Computed values

- zinc-blende ZnS in F-43m: HSE06 κ$_{lat}$ (a axis, 300 K, HSE06 BTE) 35.46 W m⁻¹ K⁻¹, κ$_L$ along b at 300 K (BTE, HSE06) 35.46 W m⁻¹ K⁻¹, phonon thermal conductivity along c at 300 K from Boltzmann transport calculations with the HSE06 hybrid functional 35.46 W m⁻¹ K⁻¹, phonon mean free path at 50% cumulative lattice thermal conductivity at 300 K (BTE, HSE06) 305.5 nm, average lattice thermal conductivity without isotope scattering at 300 K from the Boltzmann transport equation using HSE06 39.56 W m⁻¹ K⁻¹, four-phonon scattering fraction for heat-carrying phonons at 300 K (BTE, HSE06) 17.5 % [observed: thermal conductivity 27 W/(m K) (m-ZnS grade), thermal conductivity 0.27 W/(cm K) (cubic, 300 K)]
- ZnGa$_2$GeN$_4$ in I$\bar{4}$2m: HSE06 κ$_{lat}$ (a axis, 300 K, HSE06 BTE) 86.50 W m⁻¹ K⁻¹, κ$_L$ along b at 300 K (BTE, HSE06) 86.50 W m⁻¹ K⁻¹, phonon thermal conductivity along c at 300 K from Boltzmann transport calculations with the HSE06 hybrid functional 89.94 W m⁻¹ K⁻¹, phonon mean free path at 50% cumulative lattice thermal conductivity at 300 K (BTE, HSE06) 330.8 nm, average lattice thermal conductivity without isotope scattering at 300 K from the Boltzmann transport equation using HSE06 97.55 W m⁻¹ K⁻¹, four-phonon scattering fraction for heat-carrying phonons at 300 K (BTE, HSE06) 3.1 %
- ordered AgCd$_{0.5}$Zn$_{1.5}$InS$_4$ in P1: HSE06 κ$_{lat}$ (a axis, 300 K, HSE06 BTE) 4.25 W m⁻¹ K⁻¹, κ$_L$ along b at 300 K (BTE, HSE06) 3.72 W m⁻¹ K⁻¹, phonon thermal conductivity along c at 300 K from Boltzmann transport calculations with the HSE06 hybrid functional 3.70 W m⁻¹ K⁻¹, phonon mean free path at 50% cumulative lattice thermal conductivity at 300 K (BTE, HSE06) 174.0 nm, average lattice thermal conductivity without isotope scattering at 300 K from the Boltzmann transport equation using HSE06 3.91 W m⁻¹ K⁻¹, four-phonon scattering fraction for heat-carrying phonons at 300 K (BTE, HSE06) 22.5 %
- TlPt$_2$Se$_3$ in P$\bar{3}$m1: HSE06 κ$_{lat}$ (a axis, 300 K, HSE06 BTE) 3.26 W m⁻¹ K⁻¹, κ$_L$ along b at 300 K (BTE, HSE06) 3.26 W m⁻¹ K⁻¹, phonon thermal conductivity along c at 300 K from Boltzmann transport calculations with the HSE06 hybrid functional 0.24 W m⁻¹ K⁻¹, phonon mean free path at 50% cumulative lattice thermal conductivity at 300 K (BTE, HSE06) 22.0 nm, average lattice thermal conductivity without isotope scattering at 300 K from the Boltzmann transport equation using HSE06 2.37 W m⁻¹ K⁻¹, four-phonon scattering fraction for heat-carrying phonons at 300 K (BTE, HSE06) 13.6 %
- Ca$_2$V$_3$O$_8$ in C2/m: HSE06 (remark: without scattering by spins, k-mesh untested) κ$_{lat}$ (a axis, 300 K, HSE06 BTE) 4.94 W m⁻¹ K⁻¹, κ$_L$ along b at 300 K (BTE, HSE06) 4.68 W m⁻¹ K⁻¹, phonon thermal conductivity along c at 300 K from Boltzmann transport calculations with the HSE06 hybrid functional 5.66 W m⁻¹ K⁻¹, average lattice thermal conductivity without isotope scattering at 300 K from the Boltzmann transport equation using HSE06 5.10 W m⁻¹ K⁻¹, BTE-calculated κ$_{latt}$ in the direction of easiest heat flow at 300 K (DFT-HSE06) 5.69 W m⁻¹ K⁻¹
- zinc-blende Ge$_{0.5}$Si$_{0.5}$: HSE06 κ$_{lat}$ (a axis, 300 K, HSE06 BTE) 136.17 W m⁻¹ K⁻¹, κ$_L$ along b at 300 K (BTE, HSE06) 136.17 W m⁻¹ K⁻¹, phonon thermal conductivity along c at 300 K from Boltzmann transport calculations with the HSE06 hybrid functional 136.17 W m⁻¹ K⁻¹, phonon mean free path at 50% cumulative lattice thermal conductivity at 300 K (BTE, HSE06) 896.0 nm, average lattice thermal conductivity without isotope scattering at 300 K from the Boltzmann transport equation using HSE06 204.05 W m⁻¹ K⁻¹, Γ$_{4ph}$/Γ$_{total}$ of heat-carrying phonons (HSE06, 300 K) 11.1 %
- burnt lime: HSE06 κ$_{lat}$ (a axis, 300 K, HSE06 BTE) 25.48 W m⁻¹ K⁻¹, κ$_L$ along b at 300 K (BTE, HSE06) 25.48 W m⁻¹ K⁻¹, phonon thermal conductivity along c at 300 K from Boltzmann transport calculations with the HSE06 hybrid functional 25.48 W m⁻¹ K⁻¹, phonon mean free path at 50% cumulative lattice thermal conductivity at 300 K (BTE, HSE06) 32.2 nm, average lattice thermal conductivity without isotope scattering at 300 K from the Boltzmann transport equation using HSE06 26.42 W m⁻¹ K⁻¹, four-phonon scattering fraction for heat-carrying phonons at 300 K (BTE, HSE06) 10.4 % [observed: thermal conductivity 30 W/(m K) (300 K), thermal conductivity 13.9 W/(m K) (ceramic, pore-free)]
- In$_2$AlP$_3$ in I$\bar{4}$m2: HSE06 κ$_{lat}$ (a axis, 300 K, HSE06 BTE) 40.34 W m⁻¹ K⁻¹, κ$_L$ along b at 300 K (BTE, HSE06) 40.34 W m⁻¹ K⁻¹, phonon thermal conductivity along c at 300 K from Boltzmann transport calculations with the HSE06 hybrid functional 28.46 W m⁻¹ K⁻¹, phonon mean free path at 50% cumulative lattice thermal conductivity at 300 K (BTE, HSE06) 593.1 nm, average lattice thermal conductivity without isotope scattering at 300 K from the Boltzmann transport equation using HSE06 36.48 W m⁻¹ K⁻¹, four-phonon scattering fraction for heat-carrying phonons at 300 K (BTE, HSE06) 10.7 %
- strontium polonide in Fm$\bar{3}$m: HSE06 κ$_{lat}$ (a axis, 300 K, HSE06 BTE) 5.59 W m⁻¹ K⁻¹, κ$_L$ along b at 300 K (BTE, HSE06) 5.59 W m⁻¹ K⁻¹, phonon thermal conductivity along c at 300 K from Boltzmann transport calculations with the HSE06 hybrid functional 5.59 W m⁻¹ K⁻¹, phonon mean free path at 50% cumulative lattice thermal conductivity at 300 K (BTE, HSE06) 28.0 nm, average lattice thermal conductivity without isotope scattering at 300 K from the Boltzmann transport equation using HSE06 5.60 W m⁻¹ K⁻¹, four-phonon scattering fraction for heat-carrying phonons at 300 K (BTE, HSE06) 14.9 %
- Mg$_2$GaAsN$_4$ in Pmn2$_1$: HSE06 κ$_{lat}$ (a axis, 300 K, HSE06 BTE) 68.24 W m⁻¹ K⁻¹, κ$_L$ along b at 300 K (BTE, HSE06) 46.21 W m⁻¹ K⁻¹, phonon thermal conductivity along c at 300 K from Boltzmann transport calculations with the HSE06 hybrid functional 66.82 W m⁻¹ K⁻¹, phonon mean free path at 50% cumulative lattice thermal conductivity at 300 K (BTE, HSE06) 288.3 nm, average lattice thermal conductivity without isotope scattering at 300 K from the Boltzmann transport equation using HSE06 62.51 W m⁻¹ K⁻¹, four-phonon scattering fraction for heat-carrying phonons at 300 K (BTE, HSE06) 2.1 %
- Tm2O2S in P-3m1: HSE06 κ$_{lat}$ (a axis, 300 K, HSE06 BTE) 16.64 W m⁻¹ K⁻¹, κ$_L$ along b at 300 K (BTE, HSE06) 16.64 W m⁻¹ K⁻¹, phonon thermal conductivity along c at 300 K from Boltzmann transport calculations with the HSE06 hybrid functional 10.77 W m⁻¹ K⁻¹, phonon mean free path at 50% cumulative lattice thermal conductivity at 300 K (BTE, HSE06) 52.0 nm, average lattice thermal conductivity without isotope scattering at 300 K from the Boltzmann transport equation using HSE06 14.72 W m⁻¹ K⁻¹, four-phonon scattering fraction for heat-carrying phonons at 300 K (BTE, HSE06) 4.3 %
- BaTe$_2$O$_6$ in Cmcm: HSE06 κ$_{lat}$ (a axis, 300 K, HSE06 BTE) 2.16 W m⁻¹ K⁻¹, κ$_L$ along b at 300 K (BTE, HSE06) 0.41 W m⁻¹ K⁻¹, phonon thermal conductivity along c at 300 K from Boltzmann transport calculations with the HSE06 hybrid functional 1.87 W m⁻¹ K⁻¹, phonon mean free path at 50% cumulative lattice thermal conductivity at 300 K (BTE, HSE06) 1.6 nm, average lattice thermal conductivity without isotope scattering at 300 K from the Boltzmann transport equation using HSE06 1.49 W m⁻¹ K⁻¹, four-phonon scattering fraction for heat-carrying phonons at 300 K (BTE, HSE06) 18.0 %
- Cu2CdZn3Ga2S8 in P1: HSE06 κ$_{lat}$ (a axis, 300 K, HSE06 BTE) 8.70 W m⁻¹ K⁻¹, κ$_L$ along b at 300 K (BTE, HSE06) 8.32 W m⁻¹ K⁻¹, phonon thermal conductivity along c at 300 K from Boltzmann transport calculations with the HSE06 hybrid functional 7.73 W m⁻¹ K⁻¹, phonon mean free path at 50% cumulative lattice thermal conductivity at 300 K (BTE, HSE06) 252.3 nm, average lattice thermal conductivity without isotope scattering at 300 K from the Boltzmann transport equation using HSE06 8.35 W m⁻¹ K⁻¹, four-phonon scattering fraction for heat-carrying phonons at 300 K (BTE, HSE06) 13.4 %
- chalcopyrite CuBSe$_2$ in I$\bar{4}$2d: HSE06 κ$_{lat}$ (a axis, 300 K, HSE06 BTE) 6.22 W m⁻¹ K⁻¹, κ$_L$ along b at 300 K (BTE, HSE06) 6.22 W m⁻¹ K⁻¹, phonon thermal conductivity along c at 300 K from Boltzmann transport calculations with the HSE06 hybrid functional 7.06 W m⁻¹ K⁻¹, phonon mean free path at 50% cumulative lattice thermal conductivity at 300 K (BTE, HSE06) 101.3 nm, average lattice thermal conductivity without isotope scattering at 300 K from the Boltzmann transport equation using HSE06 6.77 W m⁻¹ K⁻¹, Γ$_{4ph}$/Γ$_{total}$ of heat-carrying phonons (HSE06, 300 K) 6.7 %
- AuInSe$_2$ in I$\bar{4}$2m: HSE06 κ$_{lat}$ (a axis, 300 K, HSE06 BTE) 3.49 W m⁻¹ K⁻¹, κ$_L$ along b at 300 K (BTE, HSE06) 3.49 W m⁻¹ K⁻¹, phonon thermal conductivity along c at 300 K from Boltzmann transport calculations with the HSE06 hybrid functional 0.65 W m⁻¹ K⁻¹, phonon mean free path at 50% cumulative lattice thermal conductivity at 300 K (BTE, HSE06) 33.8 nm, average lattice thermal conductivity without isotope scattering at 300 K from the Boltzmann transport equation using HSE06 2.56 W m⁻¹ K⁻¹, four-phonon scattering fraction for heat-carrying phonons at 300 K (BTE, HSE06) 19.7 %
- CuIn$_2$Se$_3$I in Cm: HSE06 κ$_{lat}$ (a axis, 300 K, HSE06 BTE) 2.05 W m⁻¹ K⁻¹, κ$_L$ along b at 300 K (BTE, HSE06) 3.61 W m⁻¹ K⁻¹, phonon thermal conductivity along c at 300 K from Boltzmann transport calculations with the HSE06 hybrid functional 1.74 W m⁻¹ K⁻¹, phonon mean free path at 50% cumulative lattice thermal conductivity at 300 K (BTE, HSE06) 52.0 nm, average lattice thermal conductivity without isotope scattering at 300 K from the Boltzmann transport equation using HSE06 2.46 W m⁻¹ K⁻¹, four-phonon scattering fraction for heat-carrying phonons at 300 K (BTE, HSE06) 19.0 %
- CdZn$_2$Te$_3$ in Cc: HSE06 κ$_{lat}$ (a axis, 300 K, HSE06 BTE) 6.61 W m⁻¹ K⁻¹, κ$_L$ along b at 300 K (BTE, HSE06) 5.98 W m⁻¹ K⁻¹, phonon thermal conductivity along c at 300 K from Boltzmann transport calculations with the HSE06 hybrid functional 6.44 W m⁻¹ K⁻¹, phonon mean free path at 50% cumulative lattice thermal conductivity at 300 K (BTE, HSE06) 165.4 nm, average lattice thermal conductivity without isotope scattering at 300 K from the Boltzmann transport equation using HSE06 6.50 W m⁻¹ K⁻¹, four-phonon scattering fraction for heat-carrying phonons at 300 K (BTE, HSE06) 16.5 %
- Ti$_3$O$_3$N$_2$ in Cmcm: HSE06 κ$_{lat}$ (a axis, 300 K, HSE06 BTE) 10.84 W m⁻¹ K⁻¹, κ$_L$ along b at 300 K (BTE, HSE06) 9.10 W m⁻¹ K⁻¹, phonon thermal conductivity along c at 300 K from Boltzmann transport calculations with the HSE06 hybrid functional 11.09 W m⁻¹ K⁻¹, phonon mean free path at 50% cumulative lattice thermal conductivity at 300 K (BTE, HSE06) 59.0 nm, average lattice thermal conductivity without isotope scattering at 300 K from the Boltzmann transport equation using HSE06 10.38 W m⁻¹ K⁻¹, four-phonon scattering fraction for heat-carrying phonons at 300 K (BTE, HSE06) 7.5 %
- YTi2O5 in Pmn21: HSE06 (remark: without scattering by spins, k-mesh untested) κ$_{lat}$ (a axis, 300 K, HSE06 BTE) 6.42 W m⁻¹ K⁻¹, κ$_L$ along b at 300 K (BTE, HSE06) 4.33 W m⁻¹ K⁻¹, phonon thermal conductivity along c at 300 K from Boltzmann transport calculations with the HSE06 hybrid functional 3.97 W m⁻¹ K⁻¹, average lattice thermal conductivity without isotope scattering at 300 K from the Boltzmann transport equation using HSE06 4.92 W m⁻¹ K⁻¹, BTE-calculated κ$_{latt}$ in the direction of easiest heat flow at 300 K (DFT-HSE06) 6.42 W m⁻¹ K⁻¹
- Y$_2$BeO$_4$ in Pnma: HSE06 κ$_{lat}$ (a axis, 300 K, HSE06 BTE) 3.58 W m⁻¹ K⁻¹, κ$_L$ along b at 300 K (BTE, HSE06) 5.24 W m⁻¹ K⁻¹, phonon thermal conductivity along c at 300 K from Boltzmann transport calculations with the HSE06 hybrid functional 3.64 W m⁻¹ K⁻¹, phonon mean free path at 50% cumulative lattice thermal conductivity at 300 K (BTE, HSE06) 28.0 nm, average lattice thermal conductivity without isotope scattering at 300 K from the Boltzmann transport equation using HSE06 4.16 W m⁻¹ K⁻¹, four-phonon scattering fraction for heat-carrying phonons at 300 K (BTE, HSE06) 14.0 %
- Ca4CdSe5 in R3m: HSE06 κ$_{lat}$ (a axis, 300 K, HSE06 BTE) 4.23 W m⁻¹ K⁻¹, κ$_L$ along b at 300 K (BTE, HSE06) 4.23 W m⁻¹ K⁻¹, phonon thermal conductivity along c at 300 K from Boltzmann transport calculations with the HSE06 hybrid functional 2.23 W m⁻¹ K⁻¹, phonon mean free path at 50% cumulative lattice thermal conductivity at 300 K (BTE, HSE06) 21.9 nm, average lattice thermal conductivity without isotope scattering at 300 K from the Boltzmann transport equation using HSE06 3.63 W m⁻¹ K⁻¹, four-phonon scattering fraction for heat-carrying phonons at 300 K (BTE, HSE06) 14.6 %
- SrCuF$_4$ in I4/mcm: HSE06 (remark: without scattering by spins) κ$_{lat}$ (a axis, 300 K, HSE06 BTE) 3.52 W m⁻¹ K⁻¹, κ$_L$ along b at 300 K (BTE, HSE06) 3.52 W m⁻¹ K⁻¹, phonon thermal conductivity along c at 300 K from Boltzmann transport calculations with the HSE06 hybrid functional 3.79 W m⁻¹ K⁻¹, average lattice thermal conductivity without isotope scattering at 300 K from the Boltzmann transport equation using HSE06 3.62 W m⁻¹ K⁻¹, BTE-calculated κ$_{latt}$ in the direction of easiest heat flow at 300 K (DFT-HSE06) 3.79 W m⁻¹ K⁻¹
- PbAl$_2$O(BO$_3$)$_2$ in R32: HSE06 κ$_{lat}$ (a axis, 300 K, HSE06 BTE) 2.36 W m⁻¹ K⁻¹, κ$_L$ along b at 300 K (BTE, HSE06) 2.36 W m⁻¹ K⁻¹, phonon thermal conductivity along c at 300 K from Boltzmann transport calculations with the HSE06 hybrid functional 1.50 W m⁻¹ K⁻¹, phonon mean free path at 50% cumulative lattice thermal conductivity at 300 K (BTE, HSE06) 3.0 nm, average lattice thermal conductivity without isotope scattering at 300 K from the Boltzmann transport equation using HSE06 2.08 W m⁻¹ K⁻¹, four-phonon scattering fraction for heat-carrying phonons at 300 K (BTE, HSE06) 30.0 %
- FeSi$_4$P$_4$ in P1: HSE06 κ$_{lat}$ (a axis, 300 K, HSE06 BTE) 49.34 W m⁻¹ K⁻¹, κ$_L$ along b at 300 K (BTE, HSE06) 48.70 W m⁻¹ K⁻¹, phonon thermal conductivity along c at 300 K from Boltzmann transport calculations with the HSE06 hybrid functional 50.14 W m⁻¹ K⁻¹, phonon mean free path at 50% cumulative lattice thermal conductivity at 300 K (BTE, HSE06) 166.8 nm, average lattice thermal conductivity without isotope scattering at 300 K from the Boltzmann transport equation using HSE06 49.18 W m⁻¹ K⁻¹, four-phonon scattering fraction for heat-carrying phonons at 300 K (BTE, HSE06) 2.4 %